Crystal & Symmetry & Method & Result & expt. \\
\hline
orthorhombic BiNbO4 & - & DFT-HSE06 & calculated Eg (direct) 4.47 eV; calculated SOC-corrected band gap 4.10 eV & band gap = 3.08 eV (powder, diffuse reflectance); BiNbO4 (P-1): band gap = 3.36 eV (powder, diffuse reflectance) \\
LuAu2ScSe2S2 & Pmc21 & r2SCANh & ΔEf -1.35 eV/atom & - \\